First-principles data

## Pd2In (space group Pnma)
optPBE-vdW results
remark: doubtful: it includes the strain energy of another functional's geometry
heat of formation: -0.5 eV/atom
experimental value: formation enthalpy = -181.2 kJ/mol, or -0.6261 eV/atom (powder, 320 K, liquid-tin solution calorimetry)

## Ta3In (space group P4/mmm, no. 123)
DFT-LDA results
density of states N(E) averaged over approximately EF ± 0.2 eV: 0.574 states/eV per atom
average Fermi velocity: 3.532 10⁵ m/s

## BeZnSe2 (space group Pmn21)
r2SCAN meta-GGA results
average volume per atom: 20 A^3/atom

## AuAg (space group P-3m1, no. 164), neutral point defect Ar_i, 36-atom cell
HSE06 hybrid DFT results
remark: doubtful
density of states N(E) averaged over approximately EF ± 0.4 eV: 0.263 states/eV per atom

## SrPdSn3 (space group I4mm, no. 107), neutral point defect V_Sn (9-fold site), 25-atom cell, from the pure elements
r2SCAN meta-GGA results
E_f: 1.2 eV

## hexagonal GaTe
HSE06+D3(BJ) results
calculated widest gap in the density of states around EF: 0.600 eV
calculated highest occupied to lowest unoccupied eigenvalue gap: 0.600 eV
experimental value: GaTe (P63/mmc): smallest direct gap = 1.45 eV (film, optical transmission)

## Si4Ge3Sn (space group Pmm2, no. 25), neutral point defect Ge_Sn, 32-atom cell, from the pure elements
MACE-MPA-0 (machine-learned potential) results
E_f: -0.3 eV

## Al5P4Sb (space group I-4, no. 82), neutral point defect Al_Sb, 40-atom cell
PBEsol+SOC results
total spin magnetic moment of the cell: 2 μ_B
maximum local spin moment: 0.156 μ_B
max. abs. orbital moment on a single atom: 0.001 μ_B

## V3Ru (space group Fm-3m, no. 225)
HSE06 hybrid DFT results
density of states N(E) averaged over approximately EF ± 0.4 eV: 0.526 states/eV per atom

## WOI3 (space group P4_2/mnm, no. 136)
r²SCAN+rVV10 results
density of states N(E) averaged over approximately EF ± 0.4 eV: 0.578 states/eV per atom

## TiRh5Ga4 (space group P4/mmm, no. 123), (1 1 0)-oriented surface, 8.3 Å film
r2SCAN meta-GGA results
WF: 4.7 eV

## LiO2 (space group Pbca)
SevenNet-0 (machine-learned potential) results
heat of formation: -0.9 eV/atom

## 1T-VS2, point defect C_S, 1 in 18
HSE06+D3(BJ) results
remark: doubtful: it includes the strain energy of another functional's geometry
substitution energy: 4.2 eV

## MgCd2Se3 (space group Cm), P substituting for Se (site 2 of 6), 1 in 12
r2SCAN meta-GGA results
cell length a: 22.41 Å
lattice constant b: 4.264 Å
c lattice constant: 7.368 Å
avg. dopant–NN distance (4 neighbors): 2.533 Å
change in cell volume per atom: -0.959 %

## ZrTiAs2 (space group P6_3mc, no. 186)
PET-MAD-S 1.6 (machine-learned potential) results
GH: 69.03 GPa
Young's modulus (Voigt–Reuss–Hill average): 170.7 GPa
elastic constant C11: 173.6 GPa
elastic constant C12: 59.90 GPa
elastic constant C13: 82.82 GPa
elastic constant C33: 174.9 GPa

## BaScAuTe3 (space group Cmcm), Se substituting for Te (3-fold site), 1 in 18
DFT-LDA results
remark: doubtful: it includes the strain energy of another functional's geometry
substitution energy: -0.5 eV